americium(III) oxybromide, two-dimensional crystal
functional: rev-vdW-DF2+U+SOC
maximum atom-resolved spin moment: 5.765 μB
largest single-atom μ_orb (magnitude): 1.724 μB

wolframite-type NiMoO4 (space group P2/c)
functional: TASK
maximum atom-resolved spin moment: 1.722 μB
measured: NiMoO4 (C2/m): ordered moment = 1.45 μB (for Ni, 1.5 K, neutron powder diffraction)

Ba2Al3FeO8 (space group P3, #143)
functional: PBEsol+SOC
maximum atom-resolved spin moment: 3.836 μB
largest single-atom μ_orb (magnitude): 0.015 μB

Sr2NiTeO6 (space group I4/m, #87)
functional: r²SCAN+rVV10
remark: not the ground state
maximum atom-resolved spin moment: 1.696 μB

Mn2CoAl (space group F-43m)
functional: DFT (r2SCAN)
maximum atom-resolved spin moment: 3.621 μB

CaCrCoC2 (space group I-4m2, #119), ↑↑↓
functional: hybrid DFT (HSE06)
remark: doubtful
maximum atom-resolved spin moment: 1.753 μB

Na2MnTeO6 (space group R3, #146), alternating spin-up and spin-down (0001) planes
functional: DFT (PBEsol)
maximum atom-resolved spin moment: 2.670 μB
ΔE vs. FM start: 0.20 meV per Mn atom

Pt2Re2Se5Te3 (space group P3m1)
functional: DFT-LDA
remark: doubtful
maximum atom-resolved spin moment: 0.004 μB